Simulation summary

Y3BiO4S2 in Amm2 / DFT-PBEsol (remark: doubtful) / hole effective mass mh* harmonically averaged over directions 1.394 m_e
Pb3ZrHfSnO9 in Pm / SCAN / hole effective mass mh* harmonically averaged over directions 0.793 m_e
Cd4H5F3 in P-43m / DFT-PBEsol / hole effective mass mh* harmonically averaged over directions 0.400 m_e
delta-GaSe in P63mc / rev-vdW-DF2 / hole effective mass mh* harmonically averaged over directions 0.191 m_e [lab value: GaSe (P63mc): hole mass = 1.17 m_e (film, 3 layers, in the basal plane, room-temperature ARPES)]